First-principles data

As4S3Te3 [P2/m] by PBE+D3(BJ) => bulk modulus 42 GPa
Mo5RuN6 [P-3m1, No. 164] by PBEsol => density of states within about 0.4 eV of the Fermi level 0.610 states/eV per atom
MoZrTa2C2 [P3m1, No. 156] by SCAN => density of states within about 0.2 eV of the Fermi level 0.561 states/eV per atom
L10 NiFe [P4/mmm, No. 123], -1% isotropic strain within the (001) plane by PW91 => density of states within about 0.2 eV of the Fermi level 0.618 states/eV per atom, mean Fermi velocity 4.685 10⁵ m/s, spin polarisation near the Fermi level -23.62 %, largest spin moment on one atom 2.528 μB [experiment: unstrained Fe0.5Ni0.5 (alloy, Fm-3m): ordered moment = 2.54 μB (single crystal, for Fe, 300 K, disordered, neutron scattering)]
GeBiSbTe4, free-standing 2D crystal by HSE06 (remark: doubtful) => ionization potential 5.54 eV
Co3PO4F3 [R3, No. 146] by PBE+U => volume 15.3 Å³ per atom
SnCdS2 [R3m, No. 160], uniaxial strain ∥ [1-100]: +0.75% by LDA => volume 25.4 Å³ per atom
AlB2N3 [P63mc], +1% biaxial strain in the (0001) plane, other dimensions held by revPBE => calculated smallest direct gap 5.170 eV
corundum V2O3 by PBE (remark: doubtful) => density of states within about 0.2 eV of the Fermi level 0.266 states/eV per atom, spin polarisation near the Fermi level 31.31 %
cubic ZrBaO3, +2.4% axial strain along [111] at fixed cross-section by PBE0@PBE => calculated band gap 5.66 eV [experiment: unstrained ZrBaO3 (cubic perovskite, Pm-3m): band gap = 4.8 eV (powder, UV-visible spectroscopy)]
Al5InN4As2 [Cm], -2.4% uniaxial strain along [001] by PET-MAD-S 1.6 (machine-learned potential) => volume 14.5 Å³ per atom
ordered CuIn0.75Ga0.25O2 [P2/m, No. 10], P = 12 GPa by r2SCAN0 => calculated smallest direct gap 3.201 eV
scheelite WSrO4, uniaxial strain ∥ [001]: +2.4% by optB88-vdW => mean electron mass 2.93 electron masses
AlHgSc6C2 [P4/mmm, No. 123], -0.75% isotropic strain within the (001) plane by PBEsol => strain normal to the (001) plane 0.371 %
HfTi2TaSi8 [Pm] by WC => density of states within about 0.4 eV of the Fermi level 0.373 states/eV per atom
ordered CdSn0.5Si0.25Ge0.25O3 [R-3, No. 148] by RPBE => mean electron mass 0.17 electron masses
SnSi5C6 [P3m1, No. 156], -2.4% isotropic strain within the (0001) plane by GLLB-SC => calculated smallest direct gap 2.647 eV
In2Ga2Sr [Imm2, No. 44], -1.6% isotropic strain within the (010) plane by PBE+D3(BJ) => density of states within about 0.2 eV of the Fermi level 0.315 states/eV per atom
zinc-blende InP [F-43m], -1% uniaxial strain along [111] by PBE+D3(BJ) => lowest optical phonon at the zone centre (negative if imaginary) 300.6 cm⁻¹
ordered In0.25Ga0.5Al0.25P [Pm, No. 6] by HSE06@PBE => calculated band gap 2.19 eV
ordered Sc0.5In0.5N [C2/m, No. 12], uniaxial strain ∥ [001]: +0.8% by SevenNet-l3i5+D3(BJ) (machine-learned potential) => energy relative to the unstrained cell 0.545 meV/atom, uniaxial stress, positive in tension 1.826 GPa
Pd5Sr [P6/mmm, No. 191] by LDA => lattice constant a 5.310 Å, lattice constant c 4.318 Å, density 9.762 g/cm³, mean distance to the nearest neighbour 2.717 Å [experiment: a = 5.383, c = 4.392 Å (diffraction), density = 9.266 g/cm³ (Cu5Ca type)]
α-Zr2N2S by PET-OMat-S+D3(BJ) (machine-learned potential) (remark: without LO-TO splitting) => top optical phonon 590 cm⁻¹
Al2CuAg [P-6m2, No. 187] by PBE => resistivity times mean free path, ρλ (in the basal plane) 12.53 10⁻¹⁶ Ω m², resistivity times mean free path, ρλ (along c) 12.03 10⁻¹⁶ Ω m²
monoclinic BaBiO3 [C2/m] by vdW-DF2 => density of states within about 0.2 eV of the Fermi level 0.136 states/eV per atom
HgWRb2F6 [Fm-3m, No. 225] by PW91 => calculated band gap 0.00 eV
Nb3NaK2Se9 [P3m1, No. 156] by MACE-MPA-0+D3(BJ) (machine-learned potential) => volume 26.4 Å³ per atom
CoMn15 [Pm-3m, No. 221] by PET-OMat-S (machine-learned potential) => energy of formation 0.05 eV per atom
ordered Zr0.25Ti0.75N [C2/m, No. 12], +2% isotropic strain within the (010) plane by PBE => longest distance from Ti to its first shell of neighbours 2.314 Å, strain normal to the (010) plane -1.239 %
AlF3 [Pm-3m], +1% biaxial strain in the (001) plane by PBEsol (remark: doubtful) => hole mass (harmonic mean over directions) 2.295 m_e
ordered Si0.5Ge0.5 [Cm, No. 8] by HSE06@PBE => calculated band gap 1.02 eV [experiment: Si0.5Ge0.5 (alloy, amorphous): optical gap = 1.45 eV (film, hydrogenated a-Si,Ge:H, about 50 at.% Ge, glow discharge, Tauc plot)]
GaN [P6_3/mmc, No. 194] by B3LYP => calculated band gap 2.76 eV [experiment: GaN (P63mc): band gap = 3.39 eV (300 K)]